Computed values

Within MACE-MPA-0 (machine-learned potential), CuPt$_{2}$LaSi$_{2}$ (P-3m1, trigonal) (remark: without LO-TO splitting) is found to have a highest optical phonon frequency at Γ of 282 cm-1. NiNbTi (Fmmm, orthorhombic) was studied in SevenNet-l3i5 (machine-learned potential) (remark: without LO-TO splitting), where its highest optical phonon frequency at Γ equals 309 cm-1. Within r²SCAN+D3(BJ), AlAgO$_{2}$ (P6$_{3}$/mmc, hexagonal) (+1.5% equibiaxial strain in (11-20), other strain components zero) (remark: without LO-TO splitting) is found to have a highest optical phonon frequency at Γ of 790 cm-1. In the lab, unstrained AlAgO2 (3-layer polytype, R-3m) shows a highest zone-centre phonon of 711 cm⁻¹ (powder, Raman). Within PBEsol, rock-salt BaO (+1% equibiaxial strain in (001)) (remark: doubtful: two programs disagree under PBEsol; without LO-TO splitting) is found to have a highest optical phonon frequency at Γ of 123 cm-1. When unstrained BaO (Fm-3m) is measured, the highest zone-centre phonon is 146 cm⁻¹ (infrared TO mode). Within r²SCAN+rVV10, CdSnTe$_{2}$ (P3m1, trigonal) (remark: without LO-TO splitting) is found to have a highest optical phonon frequency at Γ of 171 cm-1. As4Se5 (P21/m) (at 3 GPa) was studied in MACE-MPA-0+D3(BJ) (machine-learned potential) (remark: without LO-TO splitting), where its highest optical phonon frequency at Γ equals 239 cm-1. MnCoRhSn (Pmmm) was studied in r2SCAN (remark: doubtful: it relaxed to a cell whose proportions differ from the given one's by over 8%; without LO-TO splitting), where its highest optical phonon frequency at Γ equals 249 cm-1. Within rVV10, ZrHf$_{2}$SSe$_{5}$ (Cm, monoclinic) (+2% equibiaxial strain in (001)) (remark: without LO-TO splitting) is found to have a highest optical phonon frequency at Γ of 268 cm-1.